Compound & Symmetry & Case & Functional & Mean atomic volume [Å^3/atom] & expt. \\
\hline
Cd$_{5}$S$_{2}$Se$_{3}$ & R3m, #160 & biaxially strained by -1% in the (0001) plane & PET-OMat-S (machine-learned potential) & 28.0 & - \\
delta-Ni$_{2}$Al$_{3}$ & P$\bar{3}$m1, #164 & - & MACE-MPA-0 (machine-learned potential) & 13.9 & - \\
InPtZrLi & F$\bar{4}$3m, #216 & biaxially strained by +2% in the (001) plane & r2SCAN & 17.6 & - \\
zincblende SiGe & - & - & r2SCAN & 21.3 & - \\
GeSnSe$_{2}$ & C2/m, #12 & - & PET-OMAD-S (machine-learned potential) & 23.9 & - \\
PtAl$_{2}$BaSi & I4mm, #107 & - & HSE06 & 20.9 & - \\
NbIr & P4/mmm & - & PET-OMAD-S (machine-learned potential) & 15.6 & volume 15.65 Å³/atom (diffraction) \\
HgCuAuSiS$_{4}$ & I$\bar{4}$, #82 & - & HISS+SOC & 20.3 & - \\
Cu$_{9}$Au$_{2}$Pt & P$\bar{3}$m1, #164 & - & MACE-MPA-0 (machine-learned potential) & 13.4 & - \\
Zn2Si & Fm-3m & +1% biaxial strain in the (001) plane & HSE06 & 17.4 & - \\
TiAl3-type InPd$_{3}$ & I4/mmm, #139 & under an applied pressure of 2.5 GPa & HSE06 & 15.8 & - \\
Sc$_{3}$As$_{2}$S & Immm, #71 & - & HSE06 & 19.4 & - \\
WPtSrO$_{6}$ & P312, #149 & - & r2SCAN & 14.1 & - \\
InSbSe3 & Cmc21 & - & rVV10 & 27.9 & - \\
NbTe & P$\bar{6}$m2, #187 & - & OFR2 & 21.2 & - \\
Sc$_{2}$CS & P6$_{3}$/mmc, #194 & - & PBEsol & 14.9 & - \\